tetragonal La3Ni2S6 in I4/mmm, No. 139, (001)-plane biaxial strain: -2.4%
functional: GGA-PBEsol
theoretical band gap E_g: 0.00 eV

tetragonal CoPtSi in P4/nmm, No. 129
functional: GGA-PBEsol
theoretical band gap E_g: 0.00 eV

orthorhombic WTiMo2Se8 in Imm2, No. 44
functional: DFT-LDA
theoretical band gap E_g: 0.00 eV

Al3Si5N9O in Pbcm
functional: optB88-vdW
theoretical band gap E_g: 1.44 eV

C22H10Cl4N2 in P-1, at 3 GPa
functional: HSE06+D3
theoretical band gap E_g: 2.01 eV

tetragonal W4NbMo5 in P4/mmm, No. 123
functional: TPSS
theoretical band gap E_g: 0.00 eV

LaFe in Cmcm, on the lattice of LaPd
functional: HSE
theoretical band gap E_g: 0.00 eV

rhombohedral CdCN2 in R-3m, No. 166, -2.4% (0001) biaxial strain, out-of-plane dimension fixed
functional: vdW-DF-cx
theoretical band gap E_g: 2.19 eV

monoclinic SeOCl2 in P21/m, No. 11
functional: HSE06+D3
theoretical band gap E_g: 4.43 eV

hexagonal CrCoGe in P-62m, No. 189
functional: r²SCAN
remark: doubtful: it relaxed to a cell whose proportions differ from the given one's by over 8%
theoretical band gap E_g: 0.00 eV

triclinic In5SnAsP2Te in P1, No. 1
functional: HSE
theoretical band gap E_g: 0.60 eV

CaInCl3 in R3m
functional: QSGW
theoretical band gap E_g: 6.73 eV

ThTeF2 in Pmmn
functional: HSE
theoretical band gap E_g: 2.13 eV

orthorhombic SrAg2SnS4 in I222, No. 23, -2.4% strain along [010], no Poisson relaxation
functional: HSE
theoretical band gap E_g: 1.14 eV

orthorhombic AgCNS in Pnnm, +2% uniaxial strain along [001]
functional: AM05
theoretical band gap E_g: 2.59 eV
expt.: AgCNS (C2/c): band gap = 3.4 eV (powder, nanostructure, diffuse reflectance)

tetragonal Ir2GeB2 in I4/mmm, No. 139
functional: HSE
theoretical band gap E_g: 0.00 eV

triclinic Cs2Sb2TeSe3 in P1, No. 1
functional: HLE17
theoretical band gap E_g: 2.02 eV

KNbO3 in P4mm
functional: evGW@r²SCAN
theoretical band gap E_g: 3.51 eV

chalcopyrite CuAlSe2, under uniaxial strain of +0.5% in the [001] direction
functional: r²SCAN0
remark: doubtful: the differences between the cells may be largely numerical noise or rounding
theoretical band gap E_g: 3.27 eV
expt.: unstrained CuAlSe2 (chalcopyrite, I-42d): band gap = 2.67 eV

orthorhombic Cu2GeS3 in Imm2, No. 44
functional: HSE
remark: doubtful
theoretical band gap E_g: 0.70 eV
expt.: Cu2GeS3 (Cc): band gap = 1.65 eV (powder, 295 K, quantum-efficiency edge)

tetragonal CO2 in P42/mnm, No. 136, under an applied pressure of 2 GPa
functional: PBEsol0
theoretical band gap E_g: 9.08 eV

triclinic Ba4SnGe3O12 in P1, No. 1, (001)-plane biaxial strain: +1%
functional: HSE
theoretical band gap E_g: 4.70 eV

tetragonal Fe2WCSn in P4/mmm, No. 123, +2% (001) biaxial strain, out-of-plane dimension fixed
functional: BLYP
theoretical band gap E_g: 0.00 eV

tetragonal FeGaO4 in I41md, No. 109
functional: HSE
theoretical band gap E_g: 0.62 eV